Simulation summary

[r2SCAN+rVV10 with independent particles and r2SCAN+rVV10's gap] InP (indium phosphide), lattice parameters and atomic positions from r2SCAN+rVV10: high-frequency dielectric constant = 9.87 [experimental value: electronic permittivity 9.55 (zincblende)]
[r2SCAN] orthorhombic Sr(N3)2 (Fddd): high-frequency dielectric constant = 2.83
[HSE06+D3] ZnAl2O4 spinel (Fd-3m): high-frequency dielectric constant = 3.12
[B3LYP] rocksalt EuTe: high-frequency dielectric constant = 5.98 [experimental value: electronic permittivity 5.75]
[r2SCAN with spin-orbit coupling, by independent particles and with the shift to HSE06's gap] gamma-CuI, lattice parameters and atomic positions from r2SCAN+rVV10: high-frequency dielectric constant = 5.31 [experimental value: electronic permittivity 4.84]
[PBEsol] wurtzite CdSe (P63mc): high-frequency dielectric constant = 7.88 [experimental value: electronic permittivity 6.2]
[HSE06] monoclinic BaCuB2O5 (C2), using the r²SCAN-relaxed structure (remark: on the structure from r²SCAN): high-frequency dielectric constant = 2.93
[PBE] Al2Mo3O12 (P21/c): high-frequency dielectric constant = 3.12
[revPBE+D3] rhombohedral perovskite PrAlO3: high-frequency dielectric constant = 4.61
[r2SCAN] trigonal Sr3Ga3TaSi2O14 (P321), lattice parameters and atomic positions from r2SCAN+rVV10: high-frequency dielectric constant = 3.24
[PBEsol] rhombohedral Cr2O3 (chromium oxide) (R-3c): high-frequency dielectric constant = 11.6 [experimental value: electronic permittivity 6.5 (square of refractive index)]
[BLYP] monoclinic Bi3FeMo2O12: high-frequency dielectric constant = 5.87
[revPBE+D3] orthorhombic MgNb2O6 (magnesium niobium oxide) (Pbcn): high-frequency dielectric constant = 4.86
[HSEsol] CuN3 (I41/a): high-frequency dielectric constant = 3.80
[r2SCAN] cubic CeO2: high-frequency dielectric constant = 6.93 [experimental value: electronic permittivity 5.31 (single crystal, transmissivity and reflectivity)]
[r2SCAN] MgO (magnesium oxide), r2SCAN-D4 optimized structure: high-frequency dielectric constant = 2.99 [experimental value: electronic permittivity 2.95 (table mostly at 300 K)]